Computed values

## BiTeI (P3m1), sheet, 3 layers
HSEsol results
remark: doubtful
ionisation energy: 5.12 eV

## rhombohedral BaTiO3 (R3m)
MACE-MPA-0 (machine-learned potential) results
volume per atom: 13.5 Å3/atom
experiment: volume 12.84 Å³/atom (diffraction)

## BiSbSeTe2 (C2/m, #12), 2D slab, thickness 1 layer
PET-OMat-S (machine-learned potential) results
remark: doubtful: it includes the strain energy of another functional's geometry
E_form: -0.24 eV/atom

## Al2NP (R3m, #160), sulfur-on-phosphorus substitution (SP), S doping level: 6.25%
DFT-PBE results
lattice parameter a: 3.476 Å
lattice parameter c: 17.48 Å
mean distance between the dopant and its 4 nearest neighbours: 2.327 Å
relative change in mean atomic volume: -0.381 %

## HfAl3 (C2/m, #12), molybdenum-on-hafnium substitution (MoHf), 1/8 substitution
DFT-PBEsol results
lattice parameter a: 5.580 Å
b: 5.579 Å
lattice parameter c: 8.942 Å
mean distance between the dopant and its 12 nearest neighbours: 2.828 Å
relative change in mean atomic volume: -1.534 %

## InSb-I, neutral vacant indium site (VIn), calculated in a cell of 32 atoms
DFT-PBE results
remark: doubtful
net magnetic moment of the simulation cell (spin only): 0.018 μ_B
largest on-site spin moment: 0.000 μ_B

## Ga4As3P (Cm), neutral Ga vacancy (site 2 of 4), 32-atom cell
DFT-PBEsol results
mean radial shift ⟨Δr⟩ of the defect's first neighbours (negative if inward): -0.221 Å
largest displacement of a host atom: 0.244 Å

## AlB2-type YB2, neutral vacant boron site (VB), Y-rich chemical potentials, 36 atoms per supercell, biaxial ε∥ = -1% in (0001)
DFT-r2SCAN results
remark: doubtful: it includes the strain energy of another functional's geometry
E_form: 1.63 eV

## In2S2Se (Cc, #9), bromine-on-sulfur substitution (BrS) (site 2 of 2), Br doping level: 12.5%
DFT-PBEsol results
remark: doubtful
electronic DOS in a window of about ±0.4 eV centered on the Fermi energy: 0.184 states/eV per atom

## ordered Ge0.125Si0.875 (R3m, #160), aluminum-on-germanium substitution (AlGe), 1/4 substitution
PET-OMat-S (machine-learned potential) results
ΔE_sub: 0.66 eV

## In4AlPAs4 (Cm)
PET-OMat-S (machine-learned potential) results
volume per atom: 27.7 Å3/atom

## Ba2ScTaO6 (P4/mmm, #123), chlorine-on-oxygen substitution (ClO) (next to 1 Ta), 1/24 substitution
r²SCAN+D3(BJ) results
ΔE_sub: 3.64 eV